Q: What does r2SCAN+rVV10 give for a freestanding sheet of Mo₃S₄Se₂?
A: The computed smallest direct gap is 1.846 eV.

Task: estimate the r2SCAN+rVV10 result for tetragonal CdSnO₂ in P4mm.
Answer: computed smallest direct gap 1.254 eV

Task: estimate the LDA result for cubic BiK₃Cl₆ in Fm3̄m.
Answer: computed smallest direct gap 3.750 eV

Task: estimate the HSE06@PBE result for a sheet of In6TeSSe4 (+3.2% uniaxial strain in its plane, at right angles to a shortest lattice vector, other dimensions held).
Answer: computed smallest direct gap 1.935 eV

Task: estimate the PBEsol result for CuGaW2O8 in P2.
Answer: computed smallest direct gap 0.594 eV

Task: estimate the PBE result for triclinic Al₆As₅Sb in P1 (using the Ga₆As₅Sb cell parameters).
Answer: computed smallest direct gap 1.101 eV

Q: What does HSE06@PBE give for Ge3SiO8 in R-3 (+1.2% biaxial strain in the (0001) plane)?
A: The computed smallest direct gap is 3.122 eV.

Q: What does PBE give for monoclinic AlGa₂N₃ in Cm (biaxially strained by +1.5% in the (001) plane)?
A: The computed smallest direct gap is 2.243 eV.
Measurements on AlGa2N3 (alloy, P63mc) find a band gap of 4.09 eV (film, photoluminescence peak).

Task: estimate the GFN1-xTB (tight binding) result for orthorhombic GaB₇N₈ in Imm2.
Answer: computed smallest direct gap 1.359 eV

Task: estimate the LDA result for orthorhombic GeSc₂SeTe₃ in Imm2 (P = 0.5 GPa) (remark: doubtful: the gap is so narrow that the bands may be crossed or inverted).
Answer: computed smallest direct gap 0.208 eV

Q: What does HSE06 give for InGaAl2N4 in P-42m?
A: The computed smallest direct gap is 2.968 eV.

Task: estimate the LDA result for monoclinic ordered Ge₁.₅Si₁.₅N₄ in C2 ([001] axis strained uniaxially by +1.2%).
Answer: computed smallest direct gap 3.255 eV

Task: estimate the PBEsol result for monoclinic GeSi₂N₄ in P2₁/m (P = 5 GPa).
Answer: computed smallest direct gap 3.987 eV

Q: What does RPBE give for rhombohedral PbSiCTe in R3m (P = 2 GPa)?
A: The computed smallest direct gap is 0.495 eV.

Q: What does AM05 give for cubic SrZrO3 in Pm-3m (+2% biaxial strain in the (111) plane)?
A: The computed smallest direct gap is 3.308 eV.

Task: estimate the HSE06 result for monoclinic FeKTe₂ in C2/c (biaxially strained by +3% in the (010) plane).
Answer: computed smallest direct gap 1.557 eV and largest spin moment on one atom 3.607 μB

Q: What does LAK give for orthorhombic GaAgSeS in I2₁2₁2₁?
A: The computed smallest direct gap is 1.361 eV.
Experiment gives GaAgSeS (alloy, I-42d) a band gap of 2.33 eV (nanostructure, UV-vis absorption edge extrapolation).

Q: What does PBE give for cubic HgCsF₃ in Pm3̄m (using the CsPbF₃ cell parameters)?
A: The computed smallest direct gap is 1.668 eV.

Q: What does PBE0@PBE give for NbN in I41md (-2.25% biaxial strain in the (001) plane, other dimensions held)?
A: The computed smallest direct gap is 1.963 eV.

Q: What does PBE0@PBE give for monoclinic AlGaInN₃ in Cm (under biaxial strain of -1.5% in the (001) plane, other dimensions fixed)?
A: The computed smallest direct gap is 3.257 eV.

Q: What does PBE0 give for Pb2ScBiO6 in P4/mmm?
A: The computed smallest direct gap is 1.523 eV.

Q: What does r2SCAN+D3(BJ) give for orthorhombic SiPI in Ima2?
A: The computed smallest direct gap is 1.019 eV.

Q: What does HSEsol give for orthorhombic SnBa₂O₄ in Pnma (P = 6 GPa)?
A: The computed smallest direct gap is 4.472 eV.

Task: estimate the HSE06 result for monoclinic As₂Te₃.
Answer: computed smallest direct gap 0.824 eV
In experiments on it, the band gap is 1.0 eV (monoclinic, 0 K).